DFT results

Q: What does r2SCAN give for Mn3Ga2Al2 (space group C2/m)?
A: The K0 is 99 GPa.

Q: What does r2SCAN give for Mg36Ir17Au intermetallic (space group P4/mmm, No. 123)?
A: The K0 is 82 GPa.

Q: What does r2SCAN give for Y3Mg2Pd3 intermetallic (space group Cmcm, No. 63)?
A: The K0 is 74 GPa.

Q: What does r²SCAN+rVV10 give for gittinsite (ZrCaSi2O7)?
A: The K0 is 148 GPa.

Task: estimate the r2SCAN result for La3Ti2N6 (lanthanum titanium nitride) (space group I4/mmm, No. 139).
Answer: K0 163 GPa

Task: estimate the r2SCAN result for Ca6Pt5 intermetallic (space group C2/m, No. 12).
Answer: K0 54 GPa

Q: What does r²SCAN+rVV10 give for AlB2-type NbB2 (space group P6/mmm, No. 191)?
A: The K0 is 300 GPa.

Task: estimate the r2SCAN result for TmZr3 intermetallic (space group P6_3/mmc, No. 194).
Answer: K0 80 GPa

Task: estimate the r2SCAN result for AgZnInSe3 (silver zinc indium selenide) (space group Cm, No. 8).
Answer: K0 55 GPa

Q: What does r²SCAN+U give for double perovskite WMgBa2O6 (space group Fm-3m, No. 225)?
A: The K0 is 135 GPa.
In experiments on it, the bulk modulus is 137 GPa (powder, high-pressure equation of state).

Task: estimate the r²SCAN+rVV10 result for Cs2GaF5 (cesium gallium fluoride) (space group P4/mmm, No. 123).
Answer: K0 28 GPa

Task: estimate the r2SCAN result for Zn3TeS2 (space group Cmc2_1, No. 36).
Answer: K0 67 GPa

Task: estimate the r2SCAN result for LiCu3Si (space group Cmcm).
Answer: K0 125 GPa

Q: What does r2SCAN give for Mn3C2 (manganese carbide) (space group R-3c, No. 167)?
A: The K0 is 241 GPa.

Task: estimate the r2SCAN result for In2CuAsTe2 (space group I-4m2, No. 119).
Answer: K0 52 GPa

Task: estimate the PBEsol result for FeAlSi2 (space group Cmcm).
Answer: K0 163 GPa